DFT results

- MnAl2O4 spinel in Fd-3m: r2SCAN shear modulus G 83 GPa, elastic modulus (E) 218 GPa; vs lab value: shear modulus = 88.7 GPa (single crystal, Brillouin scattering)
- Pt2Ga3 in P-3m1: r2SCAN V/N 16 Å^3/atom; vs lab value: volume = 15.95 Å³/atom (diffraction)
- CdGa4As4S in R3m, (01-120) surface: r2SCAN+rVV10 electron affinity at the semilocal level 4.27 eV, E<sub>vac</sub> − E<sub>VBM</sub> (semilocal DFT) 5.20 eV
- Sn2O(CN2) in Pccn: HSE06 computed bandgap 1.8 eV
- potassium aluminum oxide KAlO<sub>2</sub> in Fd-3m: r2SCAN computed bandgap 3.7 eV
- CaTa4O11 in P6322, pH: 7: a Pourbaix diagram (r2SCAN, with tabulated energies of ions and oxides) Pourbaix decomposition energy at pH 7 and 1.23 V 0.00 eV/atom, fraction of non-O, non-H atoms dissolved or released as gas at pH 7 and 1.23 V 0.00 %, volume ratio of oxygen-containing solid products to the parent phase at pH 7 and 1.23 V 0.0
- scandium hafnium silicide ScHfSi<sub>2</sub> in Amm2: r2SCAN V/N 17 Å^3/atom
- ordered In<sub>0.5</sub>Ga<sub>0.5</sub>Se<sub>0.5</sub>S<sub>0.5</sub> in P-3m1: r2SCAN+rVV10 donor level depth E<sub>C</sub> − E<sub>D</sub> (hydrogenic model) 29.5 meV, donor Bohr radius 28.3 Å, effective static dielectric constant seen by a point charge 8.6
- barium iridium oxide Ba<sub>6</sub>IrO<sub>2</sub> in C2/c: r2SCAN+rVV10 largest local moment 0.02 μB, J<sub>s</sub> 0.02 T, unsigned degree of spin polarisation at E<sub>F</sub> 10 %
- LiAlSe2 in #33: r2SCAN+rVV10 electron effective mass 0.35 m0
- ordered AgIn<sub>0.5</sub>Al<sub>0.5</sub>O<sub>2</sub> in P-3m1, neutral oxygen-site vacancy: r2SCAN net moment change per monovacancy (ΔM<sub>vac</sub>) 0.00 μB
- CdGeP<sub>2</sub> chalcopyrite: optB86b-vdW crystallographic density D<sub>x</sub> 4.54 g/cm3, formation energy ΔE<sub>cp</sub> relative to the most competing phases -15 meV atom⁻¹; vs lab value: density = 4.48 g/cm³ (chalcopyrite)